Computed values

PBE predicts that V8N5 in No. 65 has a mean atomic volume of 10.0 Å³/atom.
In experiments on Co5La (P6/mmm), the volume is 14.96 Å³/atom (diffraction). PBEsol gives CaCu5-type Co5La in No. 191 a mean atomic volume of 13.8 Å³/atom.
When unstrained GaSe (P63/mmc) is measured, the volume is 24.24 Å³/atom (diffraction). SevenNet-0+D3(BJ) (machine-learned potential) predicts that gamma-GaSe (-1% (0001) biaxial strain) has a mean atomic volume of 24.4 Å³/atom.
PBEsol predicts that Ni2LaGe2 in No. 139 has a mean atomic volume of 16.9 Å³/atom.
PBEsol predicts that NbGaPb2O6 in No. 123 (+1% (100) biaxial strain) has a mean atomic volume of 12.7 Å³/atom.
MACE-MPA-0 (machine-learned potential) predicts that CaAl2HfO6 in R32 (at 6 GPa) has a mean atomic volume of 9.8 Å³/atom.
PET-OMAD-S (machine-learned potential) gives WSe3 in No. 129 a mean atomic volume of 32.4 Å³/atom.
r2SCAN+rVV10 predicts that SnSi4 in No. 160 has a mean atomic volume of 22.7 Å³/atom.
In experiments on MgKF3 (Pm-3m), the volume is 12.67 Å³/atom (diffraction). SevenNet-0 (machine-learned potential) gives cubic perovskite MgKF3 in No. 221 a mean atomic volume of 13.3 Å³/atom.
PBE predicts that Ti6ZrN7 in No. 166 has a mean atomic volume of 9.9 Å³/atom.
PBE gives Al3SbAs2 in No. 156 a mean atomic volume of 25.7 Å³/atom.
PBEsol gives Co2KSbAs in No. 107 (-1.5% [001] uniaxial strain) a mean atomic volume of 20.3 Å³/atom.
PET-OMat-S (machine-learned potential) gives CeBC in I4mm a mean atomic volume of 15.9 Å³/atom.
rigid-ion Morse (force field) predicts that GeZr2SiO8 in Cmmm (Cmm2 order with 80% unlike pairs) has a mean atomic volume of 10.8 Å³/atom.
In experiments on SiO2 (P212121), the volume is 15.57 Å³/atom (diffraction). rigid-ion Morse (force field) gives SiO2 in P212121 a mean atomic volume of 13.3 Å³/atom.
GFN1-xTB (tight binding) gives Al2GaP3 in No. 119 (+1% (100) biaxial strain) a mean atomic volume of 22.1 Å³/atom.